CsCl-type lead monosulfide, at 3 GPa by vdW-DF3-opt1 -> volume 22.5 Å³ per atom; vs expt.: PbS (Fm-3m) at ambient pressure: volume 26.06 Å³/atom (250 K, diffraction)
NiAg$_4$ (space group Immm, No. 71) by SevenNet-l3i5 (machine-learned potential) -> bulk modulus 114 GPa
B19 WIr (space group Pmma, No. 51), +1.12% shear strain between [001] and [100] by HISS -> density of states within about 0.2 eV of the Fermi level 0.478 states/eV per atom, mean Fermi velocity 6.412 10⁵ m/s
wolframite-type GaTaO4 (space group P2/c) by r2SCAN -> formation energy -2.71 eV per atom
Mg$_2$MnPN$_4$ (space group Fmm2, No. 42) by vdW-DF-C09 -> largest spin moment on one atom 3.458 μB
AuAlTe2 (space group I-42d) by LDA -> bulk modulus 62 GPa
BaSrHgSn (space group F$\bar{4}$3m, No. 216) by LDA -> formation energy -0.72 eV per atom
CaMgAl$_4$ (space group F$\bar{4}$3m, No. 216) by MACE-MPA-0 (machine-learned potential) -> shear modulus (Hill average) 26.69 GPa, Young's modulus (Hill average) 69.39 GPa, elastic constant C11 89.59 GPa, elastic constant C12 41.85 GPa, elastic constant C44 28.76 GPa, Poisson's ratio (Hill average) 0.300